r2SCAN run on tetragonal LaSc2Ga2 (I4/mmm, no. 139), (100) slab, 4.4 Å slab finished: WF = 2.8 eV
HSE06 run on tetragonal Ca2Ir4Ga3Al (P-4m2, no. 115) finished: mean density of states in a window of roughly ±0.4 eV centred on EF = 0.296 states/eV per atom
PET-OMat-S (machine-learned potential) run on orthorhombic VWGeSi3 (Amm2, no. 38), Fe_W defect, on 1 of 6 sublattice sites finished: substitutional energy = 0.3 eV
PBEsol run on InSnSe3, neutral Sn vacancy in a sheet, 30-atom cell finished: computed maximum gap around the Fermi energy = 1.007 eV, computed HOMO-LUMO gap = 0.000 eV
rVV10 run on SO3 (P21/c), Fe substituting for S, 1 in 8 finished: M_tot per cell = 2 μ_B, largest on-site spin moment = 1.104 μ_B
r2SCAN run on hexagonal HfTa2Nb3N6 (P-6m2, no. 187), Zr_Ta defect, on 1 of 8 sublattice sites finished: substitutional energy = -1.1 eV
PBEsol+U run on orthorhombic YCuO3 (Pnma, no. 62), (100) slab, 12.4 Å slab (remark: doubtful: it includes the strain energy of another functional's geometry) finished: γ_surf = 1.1 J/m^2
PBEsol run on hexagonal Ti2PBi (P63/mmc, no. 194), (11-20) slab, 3.6 Å slab finished: WF = 4.7 eV
r2SCAN run on Cr2SbTe6 (P-31m), (11-20) surface, 3.5 Å film (remark: not the ground state) finished: net magnetization = 0.8 μ_B/atom
r2SCAN+SOC run on TaH2 (Fm-3m), (111) surface, 5.2 Å film finished: γ_surf = 1.1 J/m^2
HSE06 run on AgBSe2, (110) film, about 8 Å thick (on the ordered crystal's own axes) finished: ionization energy = 5.9 eV
PBEsol run on monoclinic CaZnP (C2/m, no. 12) (remark: doubtful) finished: effective mass of electrons = 0.43 mₑ
r2SCAN+SOC run on cubic HfIr2Zn (Fm-3m, no. 225), neutral Va_Zn defect, 32-atom supercell, referenced to the pure elements finished: E_f = 2.5 eV
PBEsol run on orthorhombic CoGe (Pnma, no. 62), (001) slab, 9.1 Å slab finished: γ_surf = 2.1 J/m^2
HSE06 run on rhombohedral Ga2CrAlO6 (R3, no. 146) finished: computed band gap Eg = 4.8 eV
MACE-MPA-0 (machine-learned potential) run on LaYRu2Zn (Cm), Hf substituting for Y, 1 in 6 finished: substitutional energy = 0.2 eV
PBEsol run on tetragonal ZrNi2Cu (I4/mmm, no. 139) finished: bulk elastic modulus = 176 GPa
EAM (force field) run on tetragonal Pd20Ag3Au (I4/mmm, no. 139) finished: volume per atom = 15 A^3/atom
PBEsol run on rock-salt YN (Fm-3m), Pb substituting for Y, 1 in 16 (remark: doubtful) finished: M_tot per cell = 0.258 μ_B, largest on-site spin moment = 0.050 μ_B
PBEsol+SOC run on orthorhombic HfTiNiSi3 (Amm2, no. 38) finished: mean density of states in a window of roughly ±0.2 eV centred on EF = 0.722 states/eV per atom
r2SCAN+D3(BJ) run on triclinic NbOBr2 (P-1, no. 2), sheet, 2L finished: mean nearest-neighbor separation = 2.227 Å, vertical height h between the lowest and highest atoms = 10.99 Å, average interlayer spacing = 6.776 Å
PBEsol run on wurtzite AlP (P63mc), (11-20) surface, 3.9 Å film finished: computed band gap Eg = 2.2 eV; vs measured: bulk AlP (cubic, F-43m): band gap = 2.42 eV
r2SCAN run on tetragonal Cd6ZnS7 (I-4m2, no. 119), neutral Va_S defect (site 1 of 4), supercell of 28 atoms finished: computed maximum gap around the Fermi energy = 1.417 eV, computed HOMO-LUMO gap = 1.417 eV
PET-OMat-S+D3(BJ) (machine-learned potential) run on Sb2SeTe2 (P2/m) finished: volume per atom = 30 A^3/atom; vs measured: Sb2SeTe2 (R-3m): volume = 30.32 Å³/atom (302 K, diffraction)